Calculated properties

Task: estimate the rev-vdW-DF2 result for orthorhombic LaScSe₃ (Cmcm).
Answer: net magnetization 0.00 μB/atom

Q: What does r2SCAN, of the electrons alone, at long wavelengths give for Cs6PtTe2 (P-62m)?
A: The Δn is 0.025 and the refractive index n is 2.090.

Task: estimate the r2SCAN result for cubic AgLi₂Pb (F4̄3m).
Answer: cell volume per atom 18.8 A^3/atom
Experimentally, it has a volume of 18.61 Å³/atom (diffraction).

Task: estimate the PBEsol result for orthorhombic AlCsS₃Zn (Amm2).
Answer: net magnetization 0.00 μB/atom

Task: estimate the r2SCAN result for AlBN2 (R-3m).
Answer: largest principal effective mass of holes 1.148 m₀ and splitting between the top two valence bands at the VBM 0.00 eV

Task: estimate the r2SCAN result for tetragonal O₄S₂Zn₂ (I4̄2d).
Answer: net magnetization 0.00 μB/atom

Task: estimate the r2SCAN+rVV10, for the best-conducting or the mean polarisation result for hexagonal BaPtSb (P6̄m2).
Answer: photon energy at which the imaginary part of the interband dielectric function reaches 1 (highest-conductivity polarization or polarization average) 0.40 eV

Q: What does PBEsol give for trigonal B₂N₂Zn (P3̄m1)?
A: The theoretical density is 3.48 g cm⁻³ and the DOS at the Fermi level is 0.05 per eV per atom.